Calculated properties

PBEsol run on Co5CuTi6 [Cmmm], +2% biaxial strain in the (100) plane, other dimensions held finished: nearest-neighbor distance averaged over all atoms = 2.572 Å, minimum first-shell distance around Ti = 2.560 Å, distance from Ti to its farthest first-shell neighbor = 2.631 Å
MEAM (force field) run on Pt3Cu4 [R3m], -1% biaxial strain in the (0001) plane finished: strain energy = 2.592 meV/atom, mean in-plane normal stress in the tension-positive convention = -3.151 GPa
HSE06 run on ordered SrZr0.5Ti0.5O3 [Fm-3m] finished: formation energy from the elements = -3.33 eV/atom
PBEsol run on Ag3PSe4 [P-43m] finished: atomic volume = 24.3 Å^3/atom
PBEsol+DMFT run on RuB [Immm] finished: long-time d-shell moment in the paramagnet (maximum over sites) = 0.056 μB, max. instantaneous d moment = 1.511 μB, ratio of the quasiparticle effective mass to the band mass = 1.140
PBEsol run on VCd3 [Pm-3m] finished: formation energy from the elements = 0.25 eV/atom
r2SCAN run on Nb5Mn3 [P4/mmm] finished: computed band gap = 0.00 eV
PBEsol run on Zr10MnW [P-1] finished: bulk modulus K = 105 GPa
r2SCAN run on Au8In2Sb [C2/m] finished: atomic volume = 20.0 Å^3/atom
HSE06 run on TaNbAs2 [Imm2], -1.2% biaxial strain in the (001) plane finished: strain energy = 5.847 meV/atom, mean in-plane normal stress in the tension-positive convention = -4.536 GPa
PET-MAD-S 1.6 (machine-learned potential) run on Al2SiO5 [Pnnm] finished: atomic volume = 10.7 Å^3/atom; vs measured: volume = 10.69 Å³/atom (diffraction)
PBEsol run on IrPt4Ag3 [P3m1], +1.5% biaxial strain in the (0001) plane finished: strain perpendicular to the (0001) plane = -1.410 %
MACE-MPA-0 (machine-learned potential) run on MgSc2N [P63/mmc], +3% biaxial strain in the (0001) plane, other dimensions held finished: strain energy = 19.53 meV/atom, mean in-plane normal stress in the tension-positive convention = 5.519 GPa
mBEEF run on TaHf2S3Se3 [Cm] finished: density of states N(E) averaged over approximately EF ± 0.2 eV = 0.319 states/eV per atom
r2SCAN run on YbCuIn2 [Cmcm] (remark: doubtful) finished: density of states N(E) averaged over approximately EF ± 0.2 eV = 2.095 states/eV per atom
r2SCAN run on W2MoCrN4 [P-6] (remark: doubtful) finished: crystal density = 12.26 g/cm^3, nearest-neighbor distance averaged over all atoms = 2.126 Å, cell length a = 4.872 Å, lattice constant c = 11.30 Å
PET-OMat-S (machine-learned potential) run on Co4Cu5Ni [P2/m], +1.6% uniaxial strain along [100], other dimensions held finished: strain energy = 2.346 meV/atom, σ (uniaxial, tension positive) = 4.031 GPa
PET-OMAD-S (machine-learned potential) run on Mg2CaBN3 [P63/mmc] finished: C44 = 11.59 GPa, Voigt-Reuss-Hill Poisson ratio ν_VRH = 0.380, aggregate compressional wave velocity VP = 7.010 km s⁻¹, isotropic aggregate VS = 3.086 km s⁻¹, Debye temperature ΘD from the average sound velocity = 428.5 K
PBEsol+D3 run on InB6As7 [R3] finished: me* = 0.32 m0
rVV10 run on Sc2BiSbSe6 [Cm] finished: computed direct gap Eg,dir = 0.833 eV
r2SCAN run on ordered Ba0.75Sr0.25NiO2 [Imm2], -0.5% uniaxial strain along [001] finished: atomic volume = 15.2 Å^3/atom
r2SCAN run on LaZnSi2 [P21/m], +0.75% uniaxial strain along [100] finished: cell length a = 4.476 Å, lattice parameter b = 4.273 Å, lattice constant c = 8.685 Å, crystal density = 5.389 g/cm^3, nearest-neighbor distance averaged over all atoms = 2.620 Å, minimum first-shell distance around Zn = 2.417 Å
HSEsol run on Cr3GaC2 [P63/mmc], +1% uniaxial strain along [11-20], other dimensions held finished: density of states N(E) averaged over approximately EF ± 0.4 eV = 0.291 states/eV per atom, spin polarisation of the electronic states near the Fermi level = 28.00 %, maximum spin magnetic moment on a single atom = 2.156 μB
MS2 run on BaPtTeO6 [P312] (remark: doubtful: it includes the strain energy of another functional's geometry) finished: formation energy from the elements = -1.51 eV/atom